DFT results

- Rb4Lu2MgHfO8 (Pmma): r2SCAN+rVV10 mean atomic volume 15.3 A^3/atom
- BiGaCl₄ (No. 81): DFT-r2SCAN mean atomic volume 36.9 A^3/atom
- CuMn14S14At (I-4): r2SCAN+U mean atomic volume 22.6 A^3/atom
- Sc8RuPd5CuHg (P4/nmm): DFT-r2SCAN mean atomic volume 18.0 A^3/atom
- Y5Hf3N8 (P4/mmm): DFT-r2SCAN mean atomic volume 13.3 A^3/atom
- Y₉Co₈Ga₇ (No. 6): DFT-r2SCAN mean atomic volume 18.8 A^3/atom
- Li₂Be₇Nb₂O₁₁ (No. 160): DFT-r2SCAN mean atomic volume 7.9 A^3/atom
- LiAl₅Sb₄Te₂ (No. 5): r2SCAN+rVV10 mean atomic volume 29.2 A^3/atom
- Ba4SrH4(CN2)3 (R-3m): DFT-r2SCAN mean atomic volume 19.8 A^3/atom
- Au9Ti24N16 (Cm): DFT-r2SCAN mean atomic volume 12.2 A^3/atom
- BaI2 (P42/mnm): DFT-HSE06 mean atomic volume 57.1 A^3/atom; vs experimental value: BaI2 (Pnma): volume 42.18 Å³/atom (diffraction)
- Rh2GeAs (Pmn21): DFT-r2SCAN mean atomic volume 15.3 A^3/atom
- Sc₂₄GeTe₁₁S₂₄ (No. 47): LAK mean atomic volume 25.9 A^3/atom
- Zr₅Al₃C (No. 193): DFT-r2SCAN mean atomic volume 18.7 A^3/atom
- CaIn₂Te₂ (No. 166): r2SCAN+rVV10 mean atomic volume 32.0 A^3/atom
- HgW₇Si₁₄N₂₈ (No. 174): DFT-r2SCAN mean atomic volume 14.0 A^3/atom